K substituting for Ti in ilmenite NiTiO3 (1 in 8) was studied in r²SCAN+rVV10 (remark: not the ground state), where its net spin moment of the cell equals 13 μB and its largest spin moment on one atom equals 1.649 μB. Within DD-r²SCANH, the neutral Mn_Zn defect (6-fold site) in MnO₆WZn₂ (#146) (40-atom cell) (remark: not the ground state) is found to have a computed widest gap near the Fermi level of 3.040 eV, a computed gap between filled and empty levels of 3.040 eV, a net spin moment of the cell of 25 μB and a largest spin moment on one atom of 4.373 μB. SrZnSb2 (Pnma) was studied in PET-OMAD-S (machine-learned potential), where its volume equals 26.7 Å³/atom. In the lab, it shows a volume of 28.08 Å³/atom (diffraction). Cr₃Rh₇ (#12) was studied in GGA-PBEsol (remark: not the ground state), where its net magnetic moment equals 0.37 μB/atom. Within r²SCAN+D3(BJ), a two-dimensional (2D) nanosheet of ordered Hf₀.₅Zr₀.₅VSe₄ (#12) (1 layer) is found to have a formation energy of -1.05 eV/atom. CN₅Ta₅V (#156) was studied in GGA-PBEsol, where its density of states within about 0.4 eV of the Fermi level equals 0.298 states/eV per atom. Tl₃U (#221) was studied in HSE, where its density of states within about 0.4 eV of the Fermi level equals 0.416 states/eV per atom and its largest spin moment on one atom equals 2.804 μB. When it is measured, the ordered moment is 1.6 μB (AuCu3 type, for U, 4.2 K, neutron diffraction). Within optPBE-vdW, the (001) facet of Cu₄Ni₄Pd (#139) (5.3 Å film) is found to have a density of states within about 0.2 eV of the Fermi level of 1.334 states/eV per atom, a spin polarisation near the Fermi level of -64.16 % and a largest spin moment on one atom of 0.563 μB. The (10-10) surface of La3BiSe2 (P-3m1) (11.4 Å film) was studied in SCAN+rVV10, where its density of states within about 0.2 eV of the Fermi level equals 0.584 states/eV per atom. ordered Ca₂Cu₄Si₀.₅Ge₀.₅As₃ (#121) was studied in HSE, where its density of states within about 0.4 eV of the Fermi level equals 0.212 states/eV per atom and its energy of mixing from Ca2Cu4GeAs3 and Ca2Cu4SiAs3 in the P-4m2 structure equals -0.796 meV/atom. Within HSE, BaIrRhSn₂ (#129) (remark: doubtful: it includes the strain energy of another functional's geometry) is found to have a formation energy of -0.62 eV/atom. BrCl₃Fr (#1) was studied in r²SCANh, where its computed widest gap near the Fermi level equals 3.466 eV and its computed gap between filled and empty levels equals 3.466 eV. O₅TaV (#62) was studied in GGA-PBEsol, where its formation energy equals -2.67 eV/atom. ordered Hf₀.₅Ti₀.₅Ni (#11) was studied in MACE-MPA-0 (machine-learned potential), where its bulk modulus equals 124 GPa. The B_C defect in CMgN₂ (#122) (1 in 8) was studied in LDA (remark: doubtful: it includes the strain energy of another functional's geometry), where its substitution energy equals 1.10 eV. The (100) facet of GaNi₂Y₂ (#71) (4.1 Å film) was studied in HSE, where its computed band gap equals 0.00 eV. Within HSE, the (010) facet of orthorhombic-I HfO₂ (#61) (10.0 Å film) is found to have an ionization energy of 8.13 eV. AlHf₄P (#97) was studied in r²SCAN, where its density of states within about 0.2 eV of the Fermi level equals 0.355 states/eV per atom. Within optPBE-vdW, the Sc_Y defect in PdYZn (#157) (1 in 9) is found to have a substitution energy of 0.30 eV. Within BEEF-vdW, the (110) facet of Ca₃Ga₄Mg₂ (#12) (12.4 Å film) is found to have a computed band gap of 0.00 eV. Within N12, the (001) facet of GeKTe₃ (#2) (13.0 Å film) is found to have a computed band gap of 0.63 eV. Within r²SCAN+rVV10, the Mn_Sc defect (site 2 of 2) in Ba₃O₉Sc₄ (#166) (1 in 12) is found to have a net spin moment of the cell of 4 μB and a largest spin moment on one atom of 3.423 μB. Within r²SCAN+D3(BJ)-ATM, the neutral Va_Sr defect (14-fold site) in Ge₂InSr₅ (#69) (32-atom cell) is found to have a density of states within about 0.4 eV of the Fermi level of 0.796 states/eV per atom. Within HSE, the (100) facet of CuRhSi₂Zr (#119) (3.7 Å film) (remark: doubtful: it includes the strain energy of another functional's geometry) is found to have a surface energy of 2.12 J/m2. The Ge_Ga defect in Al₄AsGa₂Sb₅ (#25) (1 in 8) was studied in LDA (remark: doubtful: it includes the strain energy of another functional's geometry), where its substitution energy equals 1.07 eV. Within GGA-PBEsol, the (001) facet of Ga₂IrSc (#11) (9.6 Å film) is found to have a surface energy of 1.30 J/m2. Within HISS, the (11-20) facet of As₂HgK₂Na₂ (#166) (13.3 Å film) is found to have an ionization energy of 3.56 eV. CrF₆Na (#225) was studied in GGA-PBEsol, where its net magnetic moment equals 0.12 μB/atom. The In_Hf defect in tetragonal HfO₃Sr (1 in 6) was studied in r²SCAN+rVV10, where its net spin moment of the cell equals 1 μB and its largest spin moment on one atom equals 0.198 μB. The (10-10) facet of O₆Ti₂W (#162) (12.9 Å film) was studied in GGA-PBEsol (remark: doubtful: the cell isn't fully relaxed), where its net magnetic moment equals 0.10 μB/atom. Within LDA, a two-dimensional (2D) nanosheet of N₃W₂ (#194) (3 layers) is found to have a work function of 7.36 eV. A (110) film of RhPt4 (about 9 Å thick ({210} on the underlying cubic axes), with Pd for the outermost Pt) was studied in PBEsol+DMFT, where its largest lasting moment of a d shell in the paramagnet equals 0.254 μB, its largest instantaneous moment of a d shell equals 1.300 μB and its mass enhancement of the quasiparticles equals 1.117.